r2SCAN+rVV10 run on trigonal Ga2B2N3P (space group P3m1) finished: density of states N(E) averaged over approximately EF ± 0.2 eV = 0.211 states/eV per atom
DFT (LDA) run on CdI2-type MgBr2 (space group P-3m1), +1% biaxial strain in the (0001) plane finished: min. optical phonon freq. at Γ (imag. as negative) = 97.19 cm⁻¹
PBE+U run on BaBi2V2O9 (space group Cmc21) finished: a = 22.26 Å, lattice constant b = 6.183 Å, c-axis lattice parameter = 6.541 Å
DFT (LDA) run on hexagonal ReMoTe4 (space group P-6m2), at 1.5 GPa (remark: doubtful: the k-mesh, or the interpolation on it, may be too coarse) finished: electronic density of states at the Fermi level N(EF) = 0.678 states/eV per atom
PET-OMAD-S (machine-learned potential) run on orthorhombic NiPtSi2 (space group Pmc21), at 10 GPa (remark: without LO-TO splitting) finished: highest Γ-point phonon frequency = 436 cm⁻¹
DFT-r2SCAN run on Ga2Sb3N4As (space group Imm2), on the lattice of Ga2Al3N4As (remark: doubtful) finished: density of states N(E) averaged over approximately EF ± 0.2 eV = 0.281 states/eV per atom
DFT-HSE06 run on cubic AgLiTe (space group F-43m) finished: calculated lowest direct bandgap = 1.645 eV
DFT-PBEsol run on monoclinic Hf3CN2 (space group C2/m), -2% biaxial strain in the (001) plane finished: density of states N(E) averaged over approximately EF ± 0.4 eV = 0.242 states/eV per atom, strain-induced change in total energy = 20.27 meV/atom, mean in-plane stress σ∥ (positive = tensile) = -14.45 GPa
PBE+D3(BJ) run on monoclinic AlCl3 (space group C2/m), +2% biaxial strain in the (001) plane finished: mean atomic volume = 23.0 A^3/atom; vs experiment: unstrained AlCl3 (C2/m): volume 22.09 Å³/atom (diffraction)
HSE06@PBE run on GaSe, ultrathin sheet, +0.8% biaxial strain in its plane finished: CBM depth below vacuum = 3.52 eV
DFT-PBEsol run on double perovskite TiLa2MgO6 finished: electron effective mass m* = 2.17 m_0
DFT-PBE run on trigonal Ga2Co6Mn3Ge (space group P-3m1), -4.5% uniaxial strain along [11-20] finished: mean atomic volume = 11.5 A^3/atom
rev-vdW-DF2 run on Ga4N3Sb (space group P3m1), at 2 GPa finished: mean atomic volume = 15.0 A^3/atom
DFT-PBEsol run on hexagonal HfSiO4 (space group P-6m2), -1% biaxial strain in the (10-10) plane finished: min. optical phonon freq. at Γ (imag. as negative) = -53.31 cm⁻¹, one-third of the trace of the high-frequency dielectric tensor = 2.263, orientationally averaged refractive index in the long-wavelength limit = 1.504; vs experiment: unstrained HfSiO4 (phase not stated): electronic permittivity 3.8
DFT-r2SCAN run on monoclinic Ag3Ir3Mo2W4 (space group Pm), -1% biaxial strain in the (001) plane finished: longest Ag bond length in the first coordination shell = 2.868 Å, relative change in the (001) interplanar spacing = 0.870 %
DFT-PBE run on 3C-SiC finished: directionally averaged hole effective mass (harmonic mean) = 0.492 m_0; vs experiment: hole mass 0.45 m_e (3C)
DFT-PBEsol run on Sr2PbZrO6 (space group P4/mmm), on the lattice of Sr2TiZrO6 finished: calculated Eg = 1.46 eV
PET-OMat-S (machine-learned potential) run on monoclinic Ga2Cd3Pt3 (space group Pm) (remark: without LO-TO splitting) finished: highest Γ-point phonon frequency = 225 cm⁻¹
DFT-r2SCAN run on orthorhombic CrSO3F (space group Pnma) finished: highest spin magnetic moment among all atomic sites = 4.370 μ_B
DFT-PBEsol run on pyrochlore Lu2Zr2O7 (space group Fd-3m) finished: min. optical phonon freq. at Γ (imag. as negative) = 27.71 cm⁻¹
PBE0 run on trigonal Sc2Ge2Te5 (space group P-3m1) finished: calculated lowest direct bandgap = 1.789 eV
PET-MAD-S 1.6 (machine-learned potential) run on hexagonal WP (space group P-6m2) finished: mean atomic volume = 14.5 A^3/atom; vs experiment: WP (Pnma): volume 14.39 Å³/atom (diffraction)
DFT-r2SCAN run on monoclinic Zn2SnMgO4 (space group C2/m), at 12 GPa finished: mean atomic volume = 10.7 A^3/atom
SCAN run on orthorhombic TaAlLiP3 (space group Ama2) (remark: doubtful: it includes the strain energy of another functional's geometry) finished: ΔEf = -0.40 eV/atom